Calculated properties

Crystal  Symmetry  System  Functional  Remark  Result  observed
silver nitrite  #44  -  HSE06  -  calculated largest eigenvalue gap in the neighborhood of the Fermi level 2.747 eV; calculated HOMO-LUMO gap 2.747 eV  -
Na2LiAlH6  Fm-3m  -  HSE06@PBE  -  calculated largest eigenvalue gap in the neighborhood of the Fermi level 3.801 eV; calculated HOMO-LUMO gap 3.801 eV  -
beta-Si3N4  P63/m  S substituting for N (site 1 of 2), 1 in 16  PBEsol+D3(BJ)  -  calculated largest eigenvalue gap in the neighborhood of the Fermi level 1.770 eV; calculated HOMO-LUMO gap 0.389 eV  undoped Si3N4 (amorphous): band gap 5.0 eV (approximate value)
α-lead(II) oxide  -  V_{Pb}^{×} defect, 32-atom cell  LDA  -  calculated largest eigenvalue gap in the neighborhood of the Fermi level 1.208 eV; calculated HOMO-LUMO gap 0.000 eV  undoped PbO (tetragonal, P4/nmm): band gap 1.9 eV (indirect)
Sc5AlN6  P2/m  Mg substituting for Sc (site 3 of 3), 20% Mg  PBE  -  calculated largest eigenvalue gap in the neighborhood of the Fermi level 0.569 eV; calculated HOMO-LUMO gap 0.000 eV  -
Sc2Ge2Te5  #164  V_{Sc}^{×} defect, 36-atom cell  PBE  doubtful: the moment doesn't fit the electron count, so bands are partly filled on this k-mesh  calculated largest eigenvalue gap in the neighborhood of the Fermi level 0.545 eV; calculated HOMO-LUMO gap 0.000 eV  -
ilmenite-type zinc metagermanate  -  -  HSE06  -  calculated largest eigenvalue gap in the neighborhood of the Fermi level 4.334 eV; calculated HOMO-LUMO gap 4.334 eV  -
Sb2SeSTe  #10  Hg_{Sb} defect (next to 2 S, 1 Se and 3 Te), 6.25% Hg  PBE+D3(BJ)  -  calculated largest eigenvalue gap in the neighborhood of the Fermi level 0.535 eV; calculated HOMO-LUMO gap 0.000 eV  -
calcite CaCO3  R-3c  -  PBE+U  -  calculated largest eigenvalue gap in the neighborhood of the Fermi level 5.077 eV; calculated HOMO-LUMO gap 5.077 eV  -
Cs4PdPtC4  #164  Ba_{Cs} defect (15-fold site), 25% Ba  HSE06  -  calculated largest eigenvalue gap in the neighborhood of the Fermi level 1.578 eV; calculated HOMO-LUMO gap 0.000 eV; max. atomic spin moment m_s 0.056 μB  -
barium calcium tungstate  #87  V_{Ba}^{×} defect, 30-atom cell  HSE06  -  calculated largest eigenvalue gap in the neighborhood of the Fermi level 3.279 eV; calculated HOMO-LUMO gap 0.889 eV; total spin moment m_s of the cell 2 μB; max. atomic spin moment m_s 0.527 μB  undoped Ba2CaWO6 (I4/m): optical gap 3.6 eV (at room temperature, from the onset of optical absorption)
HfZrSi2O8  I-4m2  Nb substituting for Hf, 1 in 4  PBE  -  calculated largest eigenvalue gap in the neighborhood of the Fermi level 3.215 eV; calculated HOMO-LUMO gap 1.133 eV  -
gallium nitride  -  V_{Ga}^{×} defect, 36-atom cell  LDA  doubtful: the moment doesn't fit the electron count, so bands are partly filled on this k-mesh  calculated largest eigenvalue gap in the neighborhood of the Fermi level 1.608 eV; calculated HOMO-LUMO gap 0.000 eV  undoped GaN (wurtzite, P63mc): band gap 3.4 eV (optical)
Rh2O3  R-3c  N substituting for O, 16.7% N  rVV10  -  calculated largest eigenvalue gap in the neighborhood of the Fermi level 0.410 eV; calculated HOMO-LUMO gap 0.000 eV  undoped Rh2O3 (Rh2O3-I, corundum, R-3c): optical gap 1.22 eV (indirect, weak transition near 830 nm, reflectance)
boron subphosphide  #166  P_{B}^{×} defect (next to 5 B and 1 P), 28-atom cell  PBE+D3(BJ)  -  calculated largest eigenvalue gap in the neighborhood of the Fermi level 1.551 eV; calculated HOMO-LUMO gap 0.000 eV  undoped B6P (R-3m): band gap 3.3 eV (300 K, indirect)
Sb2SeTe2  #1  V_{Se}^{×} defect (3-fold site), 30-atom cell  PBE0@PBE  -  calculated largest eigenvalue gap in the neighborhood of the Fermi level 0.941 eV; calculated HOMO-LUMO gap 0.941 eV  undoped Sb2SeTe2 (R-3m): band gap 0.34 eV (296 K, optical transmission)
Ge2As2Te5  #164  V_{Ge}^{×} defect, 36-atom cell  HSEsol  -  calculated largest eigenvalue gap in the neighborhood of the Fermi level 0.684 eV; calculated HOMO-LUMO gap 0.000 eV  -
GaAl3P2As2  #6  Pb_{Ga} defect, 1 in 4  PBEsol+D3(BJ)  -  calculated largest eigenvalue gap in the neighborhood of the Fermi level 0.491 eV; calculated HOMO-LUMO gap 0.000 eV  -
In2GaAlO6  #8  Al_{In}^{×} defect (7-fold site), 30-atom cell  PBEsol  -  calculated largest eigenvalue gap in the neighborhood of the Fermi level 1.730 eV; calculated HOMO-LUMO gap 1.730 eV  -
GaAl2BAs4  #6  V_{Ga}^{×} defect, 32-atom cell  PBEsol  -  calculated largest eigenvalue gap in the neighborhood of the Fermi level 0.261 eV; calculated HOMO-LUMO gap 0.000 eV  -
W4S3O5  -  V_{O}^{×} defect (site 3 of 4) in a sheet, 36-atom cell  PBEsol0  -  calculated largest eigenvalue gap in the neighborhood of the Fermi level 2.162 eV; calculated HOMO-LUMO gap 2.162 eV  -
silica  #1  -  PBE+D3  -  calculated largest eigenvalue gap in the neighborhood of the Fermi level 7.006 eV; calculated HOMO-LUMO gap 7.006 eV  SiO2 (α-quartz, P3121): band gap 8.9 eV
Mo2SBr2  #63  -  HSE06@PBE  -  calculated largest eigenvalue gap in the neighborhood of the Fermi level 1.833 eV; calculated HOMO-LUMO gap 1.833 eV  band gap 1.64 eV (single crystal, direct, freshly cleaved bulk crystal surface, p-type, scanning tunneling spectroscopy)
kyanite (Al2SiO5)  #2  Mg_{Al} defect (site 2 of 4), 1 in 8  r²SCAN  -  calculated largest eigenvalue gap in the neighborhood of the Fermi level 6.461 eV; calculated HOMO-LUMO gap 0.000 eV  undoped Al2SiO5 (kyanite, P-1): band gap 9.4 eV (300 K, normal-incidence specular reflectance)